[optB88-vdW] AgAuSn8 (space group C222, #21), +2% (100) biaxial strain: calculated energy gap = 0.00 eV
[vdW-DF-cx] NbW (space group Cmmm, #65), at 10 gigapascals: calculated energy gap = 0.00 eV
[DFT (r2SCAN)] Fr2CdH4 (space group I4/mmm, #139), [001], [110] shear strain component = +1.8%: calculated energy gap = 1.87 eV
[HLE17] Ba4HfGe3O12 (space group P4/mmm, #123): calculated energy gap = 1.74 eV
[mTASK] Ag2CdSiS4 (space group Pmn21): calculated energy gap = 2.73 eV [observed: band gap 2.56 eV (powder, diffuse reflectance)]
[HISS] TiO2(B) (space group C2/m, #12), [001], [010] shear strain component = +2.25%: calculated energy gap = 5.14 eV [observed: unstrained TiO2 (bronze, TiO2(B), C2/m): band gap 3.15 eV]
[mTASK] Rb2Ca2SbBi (space group P4mm, #99), ε_[100] = +3%, uniaxial: calculated energy gap = 3.34 eV
[TPSSh] Ba4SbICl4 (space group Cm, #8), ε_[010] = +0.5%, uniaxial: calculated energy gap = 2.29 eV
[DFT-PBEsol] SnZnS2 (space group P-3m1, #164): calculated energy gap = 0.00 eV
[DD-r2SCANH] K2CuIrH6 (space group P-3m1, #164), +0.5% (0001) biaxial strain: calculated energy gap = 4.53 eV
[DFT (LDA)] AlNbO4 (space group Cmmm, #65), +2% equibiaxial strain in (100), other strain components zero: calculated energy gap = 1.58 eV
[hybrid DFT (HSE06)] RbRhTe2 (space group P-3m1, #164): calculated energy gap = 0.99 eV